Within GGA-PBEsol, CeMnFeGe2 (I-4m2) is found to have a volume of 16 Å³/atom.

rhombohedral Ga5N3As2 (R3m, no. 160) was studied in r²SCAN, where its volume equals 16 Å³/atom.

tetragonal molybdenum vanadium silicide (Mo2VSi2) (P4/mbm, no. 127) (-1.2% biaxial strain in the (001) plane) was studied in PET-MAD-S 1.6 (machine-learned potential), where its volume equals 14 Å³/atom.

Within HSE, tetragonal Ba-Mn-Al compound BaMn2Al2 (I4/mmm, no. 139) is found to have a volume of 25 Å³/atom.

Co3Si (P63/mmc) (-1.5% uniaxial strain along [1-100]) was studied in r²SCAN, where its volume equals 10 Å³/atom.

B3N2As (Fmm2) was studied in rev-vdW-DF2, where its volume equals 12 Å³/atom.

monoclinic hafnium vanadium nitride (HfV2N3) (P21/m, no. 11) was studied in MACE-MPA-0 (machine-learned potential), where its volume equals 10 Å³/atom.

Within r²SCAN, tetragonal Pd-Ni-Ag compound Pd9NiAg2 (P4/mmm, no. 123) (-2% biaxial strain in the (001) plane) (remark: doubtful) is found to have a volume of 15 Å³/atom.

Within GGA-PBEsol, orthorhombic Co-Pt-Ni compound Co5Pt4Ni (Pmmm, no. 47) is found to have a volume of 12 Å³/atom.

orthorhombic lead hafnium selenide (PbHfSe3) (Amm2, no. 38) was studied in MACE-MPA-0 (machine-learned potential), where its volume equals 29 Å³/atom.

monoclinic Mo-Pd-Ag-Au compound Mo4Pd4AgAu3 (C2, no. 5) was studied in GGA-PBEsol, where its volume equals 15 Å³/atom.

Within PET-OMat-S (machine-learned potential), scheelite zirconium germanate (-1.5% biaxial strain in the (001) plane) is found to have a volume of 11 Å³/atom. In the lab, unstrained ZrGeO4 (I41/a) shows a volume of 10.41 Å³/atom (diffraction).

Within GGA-PBEsol, L12 Fe3Ge (+2% biaxial strain in the (001) plane) is found to have a volume of 12 Å³/atom. Experimentally, unstrained Fe3Ge (P63/mmc) has a volume of 12.21 Å³/atom (diffraction).

cubic scandium zirconium phosphide (ScZrP2) (Fd-3m, no. 227) was studied in r²SCAN, where its volume equals 19 Å³/atom.

alpha-cobalt (P63/mmc, no. 194) was studied in PET-OMat-S (machine-learned potential), where its volume equals 11 Å³/atom. Experiment gives it a volume of 11.08 Å³/atom (diffraction).

Within MACE-MPA-0+D3(BJ) (machine-learned potential), rhombohedral RuSn2TiBa4O12 (R-3m, no. 166) is found to have a volume of 14 Å³/atom.

rhombohedral strontium nickel palladium silicide (SrNiPdSi) (R3m, no. 160) was studied in r²SCAN, where its volume equals 20 Å³/atom.

tetragonal V-Ru compound V5Ru3 (P4/mmm, no. 123) (+1.5% biaxial strain in the (001) plane) was studied in GGA-PBEsol, where its volume equals 13 Å³/atom.

Within GGA-PBEsol, CdHg3S2Te2 (R3m) is found to have a volume of 30 Å³/atom.

Within PET-OMAD-S (machine-learned potential), Sc2RhCu (Fm-3m) is found to have a volume of 16 Å³/atom.

monoclinic gadolinium manganese oxide (Gd2Mn2O7) (C2/m, no. 12) (-2.4% uniaxial strain along [100]) was studied in GGA-PBEsol, where its volume equals 14 Å³/atom.

Within PET-OMat-S (machine-learned potential), In3BP4 (R-3m) (at 6 GPa) is found to have a volume of 17 Å³/atom.

Within GGA-PBEsol, cubic Tl2SnCl6 (thallium hexachlorostannate) (Fm-3m, no. 225) (+0.75% biaxial strain in the (001) plane) is found to have a volume of 27 Å³/atom. Experiment gives unstrained Tl2SnCl6 (Fm-3m) a volume of 27.53 Å³/atom (diffraction).

PdCo4Ag (F-43m) was studied in GGA-PBEsol, where its volume equals 12 Å³/atom.